DFT results

With revPBE+D3(BJ), we obtain for BaBrSb (#69) a volume of 37 Å³/atom. With SevenNet-0 (machine-learned potential), we obtain for GeMg2O6Sn (#146) (at 4 GPa) a volume of 11 Å³/atom. Calculations on LaOS (#64) with PET-OMAD-S (machine-learned potential) yield a volume of 19 Å³/atom. In experiments on it, the volume is 19.43 Å³/atom (diffraction). With DFT-PBEsol, we obtain for LaScO3 (lanthanum scandium oxide) (#156) a volume of 14 Å³/atom. Experiment gives LaScO3 (Pnma) a volume of 13.31 Å³/atom (diffraction). Calculations on monoclinic InSe (C2/m) (+1.2% biaxial strain in the (001) plane) with PBE+D3(BJ) yield a volume of 26 Å³/atom. With PET-OMAD-S+D3(BJ) (machine-learned potential), we obtain for SrHF (strontium hydride fluoride) (#216) (-1.5% biaxial strain in the (001) plane) a volume of 15 Å³/atom. Calculations on Co9YZr2 (#160) with DFT-PBE yield a volume of 14 Å³/atom. Calculations on SiO2 (Cc) (at 6 GPa) with non-SCC DFTB (tight binding) yield a volume of 12 Å³/atom. In the lab, SiO2 (Cc) at ambient pressure shows a volume of 14.74 Å³/atom (diffraction). With DFT-PBEsol, we obtain for NbWCN (Pmma) (-3% biaxial strain in the (001) plane) a volume of 10 Å³/atom. With DFT (LDA), we obtain for Ge2PbSe4Sn (#6) (+2.25% biaxial strain in the (001) plane) a volume of 25 Å³/atom. With PBE+U, we obtain for Na3CoF6 (P21/c) a volume of 13 Å³/atom. Calculations on N3Ti2Zr (#164) (-3% biaxial strain in the (0001) plane) with PET-MAD-S 1.6 (machine-learned potential) yield a volume of 10 Å³/atom.